Computed values

DFT (PBEsol) gives the (112̄0) surface of Hg₄CdS₅ (space group R3m) (slab thickness = 4.1 Å) a calculated bandgap of 1.3 eV.

HSE06 hybrid DFT predicts that TiZrSrBaO₆ (space group Pmm2) has a calculated bandgap of 3.9 eV.

HSE06@PBE predicts that antifluorite dipotassium hexachloroplatinate has a calculated bandgap of 3.1 eV.

r2SCAN meta-GGA predicts that a film with its surfaces parallel to the (0001) planes of metallic silver (Ag) (roughly 10 Å in thickness, outermost Ag sites occupied by Au) has a calculated bandgap of 0.0 eV.

HSE06 hybrid DFT gives Ge2N2O (space group Imm2) a calculated bandgap of 3.8 eV.

PBE+D3(BJ) predicts that Cs₂SiAsP (space group Ima2) has a calculated bandgap of 1.1 eV.

DFT-LDA gives the (11-20) surface of Hf3TiC4 (space group R-3m) (6.4 Å film) a calculated bandgap of 0.0 eV.

Experiment gives bulk NbN (Fm-3m) a band gap of 0 eV (a metal, no gap). r2SCAN+rVV10 gives the (11-20) surface of WC-type NbN (space group P-6m2) (10.3 Å film) a calculated bandgap of 0.0 eV.

DFT (PBE) predicts that Cd3Ga2SnO8 (space group Cm) has a calculated bandgap of 0.4 eV.

DFT-LDA gives the (112̄0) surface of titanium(II) oxide (TiO) (space group P6̄m2) (slab thickness = 4.2 Å) a calculated bandgap of 0.0 eV.

r2SCAN meta-GGA predicts that the (1 0 0) surface of Mo₅Nb (space group P2/m) (slab thickness = 8.3 Å) has a calculated bandgap of 0.0 eV.

HSE06@PBE predicts that the (112̄0) surface of Ge₃Si (space group R3m) (H-terminated 4.0 Å slab) has a calculated bandgap of 2.8 eV.